Within r2SCAN+rVV10, KLiAgCl₃ (space group P2₁/m, #11) is found to have a volume of 23.1 Å³ per atom.
Within r2SCAN+U, CaCuPdF₆ (space group P4₂nm, #102) is found to have a volume of 13.6 Å³ per atom.
LaNb₆Sn₆ (space group Immm, #71) was studied in r2SCAN, where its volume equals 21.7 Å³ per atom.
C₁₄H₁₈Cl₂N₆O₆ (space group P-1, #2) was studied in r2SCAN+rVV10, where its volume equals 9.6 Å³ per atom. As measured, C14H18Cl2N6O6 (P-1) has a volume of 10.01 Å³/atom (100 K, diffraction).
Within r2SCAN, MgCu₅In₇ (space group Imm2, #44) is found to have a volume of 18.7 Å³ per atom.
Within r2SCAN+rVV10, Rb₃GaP₂ (space group Ibam, #72) is found to have a volume of 31.4 Å³ per atom. Experimentally, Rb3GaP2 (Pbca) has a volume of 34.77 Å³/atom (diffraction).
AgGaCr₂O₈·2H₂O (space group P-1, #2) was studied in r2SCAN, where its volume equals 10.5 Å³ per atom.
Within r2SCAN, YBiO4 (space group I41/a) is found to have a volume of 13.2 Å³ per atom.
Within r2SCAN, SiS₂ (silicon(IV) sulfide) (space group I2₁2₁2₁, #24) is found to have a volume of 21.6 Å³ per atom. When SiS2 (I-42d) is measured, the volume is 21.34 Å³/atom (diffraction).
Ba₃CaSb₂O₉ (space group P-3m1, #164) was studied in r2SCAN, where its volume equals 14.6 Å³ per atom. As measured, Ba3CaSb2O9 (C2/c) has a volume of 15.42 Å³/atom (298 K, diffraction).
Rb₂Ca₂US₆ (space group C2/m, #12) was studied in r2SCAN+rVV10, where its volume equals 29.2 Å³ per atom.
Within r2SCAN+rVV10, Cs₃LaBr₆ (space group C2/c, #15) is found to have a volume of 41.1 Å³ per atom.
C₂₀H₁₅N₃O (space group P-1, #2) was studied in r2SCAN+rVV10, where its volume equals 9.6 Å³ per atom.
Sr4CaMg2 (space group R-3m) was studied in r2SCAN, where its volume equals 42.9 Å³ per atom.
MgCuAu2 (space group P4/mmm) was studied in r2SCAN, where its volume equals 15.8 Å³ per atom.
Within r2SCAN+U+rVV10, InPuVCl₆ (space group P-31c, #163) is found to have a volume of 29.6 Å³ per atom.
UPd₂Si₂ (space group I4/mmm, #139) was studied in r2SCAN, where its volume equals 17.2 Å³ per atom. In the lab, UPd2Si2 (I4/mmm) shows a volume of 17.67 Å³/atom (diffraction).
Within r2SCAN, Hf2ZrNi2AuZn3 (space group Amm2) is found to have a volume of 16.1 Å³ per atom.
Within r2SCAN, MgNi₃Sn₂ (space group P6/mmm, #191) is found to have a volume of 16.7 Å³ per atom.
Within r2SCAN, CuNiSe₃ (space group C2/m, #12) is found to have a volume of 18.7 Å³ per atom.
SrIrAl₆ (space group P4/mmm, #123) was studied in r2SCAN, where its volume equals 19.8 Å³ per atom.
Within r2SCAN+rVV10, Sr₃Ag₆Sb₅ (space group Pmmn, #59) is found to have a volume of 25.1 Å³ per atom.
Within r2SCAN+rVV10, C₈H₁₂N₂O₄S₂Zn (space group P2₁, #4) is found to have a volume of 9.5 Å³ per atom.
Within r2SCAN, CaSc₃S₄ (space group Cmmm, #65) is found to have a volume of 18.7 Å³ per atom.
Within r2SCAN, Zr₆Zn₂₃ (space group Fm-3m, #225) is found to have a volume of 15.5 Å³ per atom.
Within r2SCAN+rVV10, RbCeZnTe₃ (space group Cmcm, #63) is found to have a volume of 35.7 Å³ per atom.
Within r2SCAN, Bi₂ScRhO₆ (space group P2₁/c, #14) is found to have a volume of 12.6 Å³ per atom.
Within r2SCAN, BaLa₂Mg₉ (space group R-3m, #166) is found to have a volume of 28.8 Å³ per atom.
Within r2SCAN+rVV10, GdBrCl₂ (space group C2/m, #12) is found to have a volume of 32.3 Å³ per atom.
Within r2SCAN+rVV10, Te6O11Br2 (space group Cmcm) is found to have a volume of 16.6 Å³ per atom. In the lab, it shows a volume of 16.93 Å³/atom (diffraction).
Within r2SCAN, NaBaTiNbO₆ (space group F-43m, #216) is found to have a volume of 12.5 Å³ per atom.
Ti₅As₃N (space group P6₃/mcm, #193) was studied in r2SCAN, where its volume equals 14.1 Å³ per atom.